Computed values

We ran DFT-r2SCAN on Sr₂Al₆O₁₁ (space group Pnnm) and found that its bulk modulus B is 123 GPa.
When YZr₂Se (space group P4/nmm) is calculated with DFT-r2SCAN, the bulk modulus B is 77 GPa.
When ScTi4Co3Pd12 (space group R3m) is calculated with DFT-r2SCAN, the bulk modulus B is 183 GPa.
We ran DFT-PBEsol on La2FeGa6 (space group Fm-3m) and found that its bulk modulus B is 85 GPa.
We ran r2SCAN+U on MgCoFe₂Mo₂O₈ (space group C2/m) and found that its bulk modulus B is 182 GPa.
We ran r2SCAN+U on MnScVO₅ (space group C2/c) and found that its bulk modulus B is 129 GPa.
We ran DFT-r2SCAN on InAlB2O6 (space group C2/c) and found that its bulk modulus B is 229 GPa.
We ran r2SCAN+U+rVV10 on MnVI₄ (space group Fdd2) and found that its bulk modulus B is 31 GPa.
When B₆P (space group R-3m) is calculated with DFT-r2SCAN, the bulk modulus B is 207 GPa. In the lab, B6P (R-3m) shows a bulk modulus of 192 GPa (rhombohedral, alpha-boron related, powder, 300 K, synchrotron X-ray diffraction in diamond anvil cell).
When RbLiCl₂ (space group Cmcm) is calculated with DFT-r2SCAN, the bulk modulus B is 20 GPa.
We ran DFT-r2SCAN on La₅Fe₂Ga (space group I4/mcm) and found that its bulk modulus B is 41 GPa.
We ran DFT-r2SCAN on Co₂CuAl₃ (space group P4/mmm) and found that its bulk modulus B is 161 GPa.
When BeAlAsTe (space group R3m) is calculated with r2SCAN+rVV10, the bulk modulus B is 68 GPa.
When Co₄Rh₅Pt (space group Amm2) is calculated with DFT-r2SCAN, the bulk modulus B is 242 GPa.
We ran r2SCAN+U on Cu₈Cr₄Ge₇O₂₄ (space group P-3m1) and found that its bulk modulus B is 178 GPa.
When ZrSnS₃ (space group Pnma) is calculated with DFT-r2SCAN, the bulk modulus B is 23 GPa.